First-principles data

indium orthoniobate in Pnc2, orthorhombic (+2.4% biaxial (001) strain at constant perpendicular cell length) was studied in PBEsol (remark: without LO-TO splitting), where its highest optical phonon frequency at Γ equals 787 cm⁻¹. Experiment gives unstrained InNbO4 (P2/c) a highest zone-centre phonon of 817 cm⁻¹ (powder, Raman spectroscopy).
Within MACE-MPA-0 (machine-learned potential), TiTaSiC3 in P3m1, trigonal (remark: without LO-TO splitting) is found to have a highest optical phonon frequency at Γ of 664 cm⁻¹.